DFT results

LuGaO3 [C2/m]; HSE06 hybrid DFT; computed smallest direct gap: 4.702 eV
AgNO2 [#44], sheet, 1 layer; rVV10; computed smallest direct gap: 1.801 eV
Cd3SSe2 [I-4m2]; revPBE; computed smallest direct gap: 0.825 eV
InSe [#160], sheet, 2 layers; HSE06@PBE; computed smallest direct gap: 1.740 eV; vs experiment: bulk InSe (rhombohedral, R3m): smallest direct gap = 1.35 eV
(100)-oriented BCT-ZnO surface, 5.6 Å film; DFT (PBE); computed smallest direct gap: 1.425 eV; vs experiment: bulk ZnO (P63mc): band gap = 3.3 eV (298 K)
BP [P63/mmc], sheet, 2 layers; HSE06 hybrid DFT; computed smallest direct gap: 0.920 eV; vs experiment: BP (F-43m): smallest direct gap = 4.25 eV (film, photo- and electroreflectance)
(11-20)-oriented Mg2Cl3Br surface [#187], 6.5 Å film; DFT (PBEsol); computed smallest direct gap: 3.078 eV
(11-20)-oriented CuPt-ordered GaInSb2 surface, 4.5 Å film; DFT (PBEsol); computed smallest direct gap: 1.271 eV; vs experiment: bulk Ga0.5In0.5Sb (alloy, F-43m): band gap = 0.34 eV